CsBa2SnS4Cl in P21/c, No. 14 by DFT-HSE06 -> calculated least direct gap 3.77 eV
Ra3Au in P6322 by DFT-r2SCAN -> volume 58.7 Å³/atom
In2SnI4 in Pbam, No. 55 by r²SCAN+rVV10 -> density 4.96 g/cm³, cohesive energy 2.57 eV/atom
InAlSe3 in Cmc21, No. 36 by a calculation of effective masses (r²SCAN on HSE06+D3's structure, without spin-orbit coupling) -> hole mass in the lightest direction 0.45 mₑ, hole mass in the heaviest direction 2.26 mₑ, holes' distance to the next band at their edge 0.46 eV, electrons' least distance to the next band, among the states near their edge 0.92 eV, holes' least distance to the next band, among the states near their edge 0.08 eV, distance from the electrons' edge to the other spin's 0.00 eV
Th2Al in I4/mcm by r²SCAN, from the Fermi surface -> mean plasma frequency 3.98 eV
CsHg2 in Imma, No. 74 by r²SCAN+rVV10, for the best-conducting or the mean polarisation -> energy of the lowest plasmon for the best-conducting or the mean polarisation 6.26 eV
ScNbC2 in R-3m, No. 166 by DFT-r2SCAN -> density 5.71 g/cm³, energy above competing phases -39 meV/atom, cohesive energy 7.17 eV/atom, states at Fermi level 0.13 per eV per atom
strontium zinc tungstate in I4/m, No. 87 by DFT-HSE06 -> energy of formation -2.50 eV/atom
CaMg2AsN in P4/mmm, No. 123 by DFT-r2SCAN (remark: without LO-TO splitting) -> top optical phonon 504 cm-1
LaRuSi2 in P21/m, No. 11 by PBEsol, quasi-harmonic to first order -> mean linear thermal expansion at 300 K by PBEsol 7.5 10⁻⁶/K, mean linear thermal expansion from 300 to 1000 K by PBEsol 8.2 10⁻⁶/K, mean Grüneisen parameter at 300 K by PBEsol 1.42, thermal pressure coefficient at 300 K by PBEsol 2.84 MPa/K
sodium iodide in P63/mmc, No. 194 by DFT-r2SCAN -> energy of formation -1.43 eV/atom; vs expt.: NaI (Fm-3m): formation enthalpy -287.8 kJ/mol (298 K)
lead(II) selenate in P21/c, No. 14 by r²SCAN+rVV10 -> volume 14.8 Å³/atom; vs expt.: volume 14.95 Å³/atom (diffraction)
BeAuScS3 in P3m1, No. 156, temperature: 300 by Boltzmann equation in PET-OMAD, on a structure that the potential relaxed and DFT didn't -> mean lattice thermal conductivity at 300 K by the Boltzmann equation in a learned potential 5.23 W/(m K), lattice thermal conductivity in its best direction at 300 K by the Boltzmann equation in a learned potential 6.80 W/(m K), lattice thermal conductivity in its worst direction at 300 K by the Boltzmann equation in a learned potential 2.08 W/(m K), ratio of the best direction's lattice thermal conductivity to the worst's at 300 K by the Boltzmann equation in a learned potential 3.28, mean lattice thermal conductivity with one isotope of each element at 300 K by the Boltzmann equation in a learned potential 5.29 W/(m K), mean width of the phonons, as a share of their frequency, at 300 K by the Boltzmann equation in a learned potential 3.3 %
lithium aluminum disulfide in R-3m, No. 166 by DFT-r2SCAN -> volume 15.9 Å³/atom
Ba2UO2Cl2F4 in C2/m, No. 12 by an independent-particle absorption spectrum (r²SCAN, shifted to HSE06's gap) (remark: by direct transitions alone, 1.14 eV above the indirect gap) -> photon energy at which absorption reaches 1 per μm 4.03 eV
NBT in Pmc21, No. 26 by DFT-r2SCAN -> density 6.06 g/cm³, energy above competing phases 0 meV/atom, cohesive energy 5.63 eV/atom; vs expt.: Na0.5Bi0.5TiO3 (alloy, rhombohedral perovskite, R3c): density 6.01 g/cm³ (ceramic, X-ray density, powder XRD Rietveld)
SrCu2Ga in R-3m, wavelength: 633, thickness: 10 by r²SCAN+rVV10 -> redness a* 8, yellowness b* 9, chroma C* 12, share of sunlight that a flat surface absorbs 33 %, transmittance of daylight through a film 10 nm thick 53 %, width of the hyperbolic range of photon energy 0.44 eV
PbHfBr6 in R-3, No. 148 by r²SCAN+rVV10 -> energy of formation -1.35 eV/atom
BaNiBeP2 in I-4m2, wavelength: 800, thickness: 10 by PBEsol, for the best-conducting or the mean polarisation (remark: above a zero of ε1 at 1.76 eV that is too damped to count) -> energy of the lowest plasmon for the best-conducting or the mean polarisation 13.08 eV
K2AuBi in Cmcm, No. 63 by r²SCAN+rVV10 -> frequency of ²⁰⁹Bi's highest NQR line 62.8 MHz
La2TaON3 in I4mm, No. 107 by DFT-PBEsol -> volume 14.6 Å³/atom
beta-zirconium chloronitride by an independent-particle absorption spectrum (r²SCAN+rVV10, shifted to HSE06's gap) -> birefringence at 589 nm 0.143, refractive index at 589 nm 2.39, calculated height of the onset of absorption above the band gap 1.09 eV
Ga(NH3)F2 in P1, No. 1 by DFT-HSE06 -> calculated band gap 5.02 eV
Zr3Ta2Al3B in P63/mcm, No. 193 by a learned potential, quasi-harmonic to first order, on a structure that the potential relaxed and DFT didn't -> mean linear thermal expansion at 300 K by a learned potential 6.3 10⁻⁶/K, mean linear thermal expansion from 300 to 1000 K by a learned potential 6.9 10⁻⁶/K, mean Grüneisen parameter at 300 K by a learned potential 1.27, thermal pressure coefficient at 300 K by a learned potential 2.69 MPa/K, thermal expansion along a at 300 K by a learned potential 6.2 10⁻⁶/K, thermal expansion along b at 300 K by a learned potential 6.2 10⁻⁶/K
CaTa2O6 in Pnma by DFT-r2SCAN -> density-of-states mass of the electrons 2.02 mₑ, electron mass in the lightest direction 0.87 mₑ, electron mass in the heaviest direction 7.25 mₑ, electrons' distance to the next band at their edge 0.15 eV, density-of-states mass of the holes 9.39 mₑ, hole mass in the lightest direction 3.51 mₑ
CaCuF4 in I4/mcm, No. 140 by PBEsol+U -> electronic permittivity 2.55, lowest optical vibration 95 cm⁻¹, highest vibration at Γ, with the longitudinal shift 552 cm⁻¹, total width of the hyperbolic ranges 201 cm⁻¹, lowest polar vibration 102 cm⁻¹
Ti3CdB4 in R-3m by DFT-r2SCAN -> highest vibration at Γ, without the longitudinal shift 903 cm⁻¹, lowest optical vibration 77 cm⁻¹, root-mean-square frequency of the vibrations 493 cm⁻¹
2H-cadmium diiodide by DFT-r2SCAN -> electronic permittivity 4.73; vs expt.: CdI2 (phase not stated): electronic permittivity 4.3 (along c, infrared reflectivity)
Na3Cu3As2 in R-3m, No. 166 by r²SCAN+rVV10 with independent particles and HSE06's gap -> electronic permittivity by independent particles 11.84, spread of the onset of absorption between polarisations 0.50 eV, limiting solar efficiency of a film 500 nm thick 22.4 %, absorption coefficient at 589 nm 48.73 per μm
titanium nitride fluoride in Pbcm, No. 57 by r²SCAN+rVV10 -> net moment 0.00 μB/atom
Cd6Ti6TeO20 in P1, No. 1 by DFT-r2SCAN -> energy of formation -2.36 eV/atom
YAgSn2 in I4/mcm, No. 140 by DFT-r2SCAN -> volume 23.6 Å³/atom